DFT results

Calculations on tetragonal PtPdGeSi [P4mm] with DFT-LDA yield a Θ<sub>D</sub> (elastic) of 325.2 K. Calculations on trigonal Ti<sub>2</sub>MoS<sub>2</sub>Se<sub>4</sub> [P3m1] with r2SCAN+rVV10 yield a calculated density of 4.931 g/cm^3, a mean nearest-neighbor separation of 2.511 Å, an a-axis length of 3.368 Å, a lattice parameter c of 19.60 Å and a ⟨d⟩ from the Ti site to its 6 NNs of 2.539 Å. With r2SCAN meta-GGA, we obtain for orthorhombic Pb<sub>2</sub>CdZnSe<sub>4</sub> [Pmmm] a formation enthalpy of -0.5 eV per atom. With SG4, we obtain for γ-tellurium(IV) oxide [P2<sub>1</sub>2<sub>1</sub>2<sub>1</sub>] a computed band gap of 2.9 eV. As measured, TeO2 (amorphous) has an optical gap of 3.79 eV (bulk glass). Calculations on monoclinic C<sub>28</sub>H<sub>22</sub>O<sub>2</sub>S<sub>4</sub> [P2<sub>1</sub>/c] with r2SCAN+D3(BJ) yield an a-axis length of 10.67 Å, a lattice parameter b of 5.437 Å, a lattice parameter c of 20.58 Å, a calculated density of 1.459 g/cm^3, a mean nearest-neighbor separation of 1.192 Å and an angle β between the conventional lattice vectors a and c of 98.58 deg. As measured, it has a = 10.771, b = 5.514, c = 20.877 Å (single crystal, 293 K, single-crystal X-ray diffraction, on the paper's own axes). With PET-MAD-S 1.6 (machine-learned potential), we obtain for tetragonal LiCd<sub>2</sub>AlSe<sub>4</sub> [I-4] a lowest Γ-point phonon frequency excluding acoustic modes (imaginary reported as negative) of 54.49 1/cm. With r2SCAN+rVV10, we obtain for Mo4SSe3Te4 [Cm] (at 8 GPa) an a-axis length of 26.12 Å, a lattice parameter b of 3.321 Å, a lattice parameter c of 5.742 Å, a calculated density of 7.948 g/cm^3, a mean nearest-neighbor separation of 2.533 Å and a d<sub>min</sub>(S–first shell) of 2.384 Å. Calculations on Ta2AlWN2 [P21/m] with SevenNet-0 (machine-learned potential) yield a formation enthalpy of -0.7 eV per atom. Calculations on orthorhombic Ca<sub>2</sub>Pd<sub>3</sub>O<sub>5</sub> [Cmmm] (at 15 gigapascals) with r2SCAN meta-GGA yield an a-axis length of 3.995 Å, a lattice parameter b of 19.63 Å, a lattice parameter c of 2.926 Å, a calculated density of 6.937 g/cm^3, a mean nearest-neighbor separation of 2.064 Å and a ⟨d⟩ from the Ca site to its 8 NNs of 2.435 Å. With r2SCAN meta-GGA, we obtain for monoclinic InGa<sub>5</sub>P<sub>2</sub>As<sub>4</sub> [Pm] a mean atomic volume of 23 Å³/atom. With r2SCAN meta-GGA, we obtain for Sn4Se5Te3 [P3m1] a mean density of states in a window of roughly ±0.4 eV centred on E<sub>F</sub> of 0.447 states/eV per atom. With rVV10, we obtain for C4N5O3 [P-1] (at 4.5 GPa) a mean density of states in a window of roughly ±0.4 eV centred on E<sub>F</sub> of 0.195 states/eV per atom. Calculations on tetragonal BaIn<sub>2</sub>O<sub>4</sub> [I4/mmm] with DSH yield a computed band gap of 3.3 eV. Experimentally, BaIn2O4 (monoclinic, P21/c) has a band gap of 2.8 eV (powder, diffuse reflectance). With DFT (PBEsol), we obtain for trigonal NaLi<sub>2</sub>AcP<sub>2</sub> [P-3m1] (uniaxial ε_[0001] = +1.6%, ε<sub>⊥</sub> = 0) a computed minimum vertical band gap of 1.103 eV. With HISS, we obtain for CoGe2 [C2/m] (+3% biaxial strain in the (001) plane, other dimensions held) a mean density of states in a window of roughly ±0.2 eV centred on E<sub>F</sub> of 0.352 states/eV per atom. Calculations on hexagonal moly disilicide (uniaxial ε_[11-20] = -1.5%, ε<sub>⊥</sub> = 0) with DFT (PBEsol) yield a photon energy at which the absorption coefficient reaches 10 μm⁻¹ of 1.236 eV, an optical reflectivity at a wavelength of 589 nm of 55.65 %, a refractive index at 589 nm of 5.190, an optical extinction coefficient at a wavelength of 589 nm of 2.914, a refractive index at 193 nm of 2.166 and an optical extinction coefficient at a wavelength of 193 nm of 3.727. Experimentally, unstrained MoSi2 (C11b, I4/mmm) has a refractive index of 2.52 (single crystal, at 281.8 nm, in the basal plane, ellipsometry). With r2SCAN+D3(BJ), we obtain for C14H14N4O6 [P-1] a lowest Γ-point phonon frequency excluding acoustic modes (imaginary reported as negative) of 46.73 1/cm. Calculations on orthorhombic MoCo<sub>5</sub> [Cmmm] with r2SCAN meta-GGA yield a mean atomic volume of 11 Å³/atom. Calculations on cubic WPbO<sub>4</sub> [P2<sub>1</sub>3] with PET-OMat-S (machine-learned potential) yield a mean atomic volume of 19 Å³/atom. When WPbO4 (I41/a) is measured, the volume is 14.91 Å³/atom (1 K, diffraction). With PET-OMAD-S (machine-learned potential), we obtain for tetragonal Ge<sub>2</sub>CdBi<sub>2</sub> [I4/mmm] a formation enthalpy of 0.2 eV per atom. Calculations on tetragonal K<sub>2</sub>CdCl<sub>2</sub>Br<sub>2</sub> [I4/mmm] with vdW-DF-cx yield a mean atomic volume of 32 Å³/atom. Calculations on AgCu3Zn4 [P4/mmm] (-0.75% uniaxial strain along [001]) with r2SCAN meta-GGA (remark: doubtful: the k-mesh, or the interpolation on it, may be too coarse) yield a d<sub>min</sub>(Ag–first shell) of 2.664 Å and a mean transverse strain ε<sub>trans</sub> of 0.291 %. With DFT (PBEsol), we obtain for MgZnS2 [P-4m2] (-0.75% biaxial strain in the (001) plane) a static relative permittivity of 8. Calculations on cubic neon (Ne) [Fm-3m] (at 4 gigapascals) with DFT-LDA yield a VRH shear modulus G of 11.23 GPa, a Young's modulus (Voigt–Reuss–Hill average) of 30.17 GPa, an elastic stiffness c11 of 40.08 GPa, an elastic stiffness c12 of 28.28 GPa and an elastic stiffness c44 of 17.24 GPa. With PET-OMat-S (machine-learned potential), we obtain for Zr3B2 [P4/mbm] an elastic stiffness c44 of 79.19 GPa, a ν<sub>H</sub> of 0.297, a longitudinal sound speed in the polycrystalline material of 5.841 km/s, a polycrystalline shear wave velocity of 3.137 km/s and a Θ<sub>D</sub> (elastic) of 421.4 K. With DD-PBE0, we obtain for trigonal Al<sub>6</sub>Se<sub>5</sub>S [P3m1] a computed minimum vertical band gap of 3.213 eV. Calculations on tetragonal CuAgB<sub>2</sub>S<sub>4</sub> [I-4] with DFT-LDA (remark: doubtful: it includes the strain energy of another functional's geometry) yield a formation enthalpy of -0.4 eV per atom. Calculations on monoclinic Lu<sub>2</sub>OS<sub>2</sub> [P2<sub>1</sub>/c] (at 7.5 gigapascals) with r2SCAN meta-GGA (remark: doubtful) yield an electron effective mass of 1.55 m_0. Calculations on Ba2Ca4TiO8 [I4/mmm] with DFT (PBEsol) yield a computed minimum vertical band gap of 2.531 eV. Calculations on Fe11Si [Cmmm] (spins ferromagnetic) with DFT (PBEsol) yield a computed band gap of 0.0 eV. Calculations on SC16 gallium(III) arsenide [Pa-3] with r2SCAN meta-GGA yield a mean atomic volume of 21 Å³/atom. As measured, GaAs (F-43m) has a volume of 22.59 Å³/atom (diffraction). With HSE06 hybrid DFT, we obtain for tetragonal HfFeBC [P4/nmm] (remark: not the ground state) a mean density of states in a window of roughly ±0.2 eV centred on E<sub>F</sub> of 0.233 states/eV per atom, an electron spin polarization in an energy window around E<sub>F</sub> of 2.13 % and a largest local magnetic moment (spin contribution) of 2.103 Bohr magnetons.